DFT results

Mo5Pt4 in I4/mmm; HSE06; DOS within ~0.4 eV of E_F 0.636 states/eV per atom
Al3B2P4As(010) surface in No. 8, 7.1 Å thick film; r²SCAN+D3(BJ); surface formation energy 1.09 J/m²
WFe5Si4(110) surface in No. 123, 5.8 Å thick film; HSEsol; DOS within ~0.2 eV of E_F 0.326 states/eV per atom
Li2RbSbSe4 in No. 121; B3LYP+SOC; calculated largest eigenvalue gap in the neighborhood of the Fermi level 2.655 eV; calculated energy gap between occupied and unoccupied states 2.655 eV
CaMgAl4 in F-43m, Cd substituting for Al, 6.25% Cd; r²SCAN; cell length a 7.850 angstrom; mean dopant–neighbour distance over the 6 closest atoms 2.834 angstrom; volumetric strain based on volume per atom 1.173 %
epsilon-indium(II) selenide, two-dimensional crystal, 1-layer; PBEsol+D3(BJ); effective mass of electrons 0.17 m_e
Pd3B2 in No. 167; PBEsol; bulk elastic modulus 204 GPa
WNb2TiC2 in No. 6, Si at the C position (next to 5 Nb and 1 Ti), 1/8 substitution; r²SCAN; substitution energy 3.50 eV
CaRhSi in P4/nmm; PBEsol; volume per atom 19.1 Å^3/atom
AuCu3-type Pd3Y; PBEsol; volume per atom 16.7 Å^3/atom; vs lab value: volume = 16.89 Å³/atom (diffraction)
SnZr4C2Sb in No. 187; PET-OMat-S (machine-learned potential); elastic tensor component C44 83.92 GPa; Poisson's ratio (Voigt–Reuss–Hill average) 0.269; polycrystalline longitudinal sound velocity 5.525 km s⁻¹; polycrystalline shear wave velocity 3.105 km s⁻¹; Debye temperature Θ_D from the average sound velocity 391.5 K
ε-diindium trisulfide, Cu at the In position, 1/12 substitution; r²SCAN; substitution energy 2.76 eV
MgCaP in No. 139, neutral Ca vacancy defect, 30-atom simulation cell, with respect to the elemental phases; r²SCAN; energy of formation 2.67 eV
MgAl2HfO6 in R3; WC (remark: doubtful: it includes the strain energy of another functional's geometry); E_f -3.10 eV/atom
Zn4Cu4Ca, (101)-oriented film, ≈11-Å-thick layer with the outermost Cu substituted by Au, indices in the ordered crystal's lattice basis; v2-sregTM; DOS within ~0.2 eV of E_F 0.433 states/eV per atom
Ti5Te in No. 65; PBEsol; calculated E_g 0.00 eV
tricopper germanide(311) surface in No. 221, 11.0 Å thick film; r²SCAN; average nearest-neighbor distance 2.483 angstrom; separation of the film's two opposite outermost atomic planes 9.828 angstrom; separation of the closest pair of atoms 2.405 angstrom
Ca4Sr8Ba, (100)-oriented film, ca. 7 Å thick, in the ordered crystal's own setting; BLYP; DOS within ~0.2 eV of E_F 0.931 states/eV per atom
Ti2Mg4SiGeN8 in No. 6; AM05; m_h* (harmonic average over directions) 1.500 m_e
Ce4S5O3 in No. 215; SevenNet-0 (machine-learned potential) (remark: doubtful: the cell and its end members may not have kept one structure); mixing energy relative to CeO2 and CeS2 in the Fm-3m structure 331.5 meV/atom
Ru2Sc3Mg(110) surface in No. 123, 9.1 Å thick film; HISS (remark: doubtful: it includes the strain energy of another functional's geometry); surface formation energy 1.84 J/m²
AuPd3Ca2Si4 in No. 115; r²SCAN+SOC; DOS within ~0.4 eV of E_F 0.443 states/eV per atom
GaNiAg2F8 in No. 65, Pd at the Ag position, 1/4 substitution; PBEsol+DMFT; largest long-lived d-shell local moment in the paramagnetic state 1.929 Bohr magnetons; maximum instantaneous local moment of a d shell 1.947 Bohr magnetons
HfTa2Cr8Al in P3m1, Zr substituting for Ta (next to 12 Cr, 3 Hf and 1 Ta), 1 in 6; HSE06; DOS within ~0.4 eV of E_F 0.509 states/eV per atom
InHf2N(11-20) surface in No. 160, 8.0 Å thick film; PET-OMat-S (machine-learned potential); surface formation energy 1.66 J/m²
phosphorus(V) bromide(001) surface in No. 57, 8.4 Å thick film; r²SCAN; calculated E_g 2.00 eV
hexagonal-diamond germanium in No. 194, substitutional Fe impurity, 1/48 substitution; r²SCAN+rVV10; substitution energy 2.33 eV
LiTaO2 in P63/mmc, (11-20) surface, 7.2 Å film; LDA; electron affinity 2.89 eV
sodalite-type C4A3, Ti at the Al position, 1/12 substitution; WC; calculated largest eigenvalue gap in the neighborhood of the Fermi level 3.968 eV; calculated energy gap between occupied and unoccupied states 0.000 eV
Al3In2PAs4 in No. 160, Ga at the In position (site 2 of 2), 1/8 substitution; HSE06; calculated largest eigenvalue gap in the neighborhood of the Fermi level 1.476 eV; calculated energy gap between occupied and unoccupied states 1.476 eV
GaInPdBa(11-20) surface in No. 160, 6.7 Å thick film; rMS-RPBEl; work function Φ 2.82 eV
TaZr2SiC4 in No. 156; BEEF-vdW; DOS within ~0.2 eV of E_F 0.395 states/eV per atom